Benchmark for orthorhombic SnCl2

Formation energy: calculated: r²SCAN+rVV10 -1.188 eV/atom; r2SCAN meta-GGA -1.143 eV/atom | experiment: -325 kJ/mol, or -1.12 eV/atom (formation enthalpy, 298 K); -325.1 kJ/mol, or -1.123 eV/atom (formation enthalpy, 298 K); -331 kJ/mol, or -1.144 eV/atom (formation enthalpy, rhombic, 298 K); -81.1 kcal/mol, or -1.17 eV/atom (formation enthalpy, 291 K)
Volume: calculated: r²SCAN+rVV10 28.85 Å³/atom; r2SCAN meta-GGA 27.88 Å³/atom | experiment: 26.49 Å³/atom (diffraction)
Cohesive energy: calculated: r²SCAN+rVV10 3.22 eV/atom; r2SCAN meta-GGA 3.09 eV/atom | experiment: 3.13 eV per atom (heats of formation); 207.9 kcal/mol, or 3.005 eV per atom (atomization energy from thermochemical data)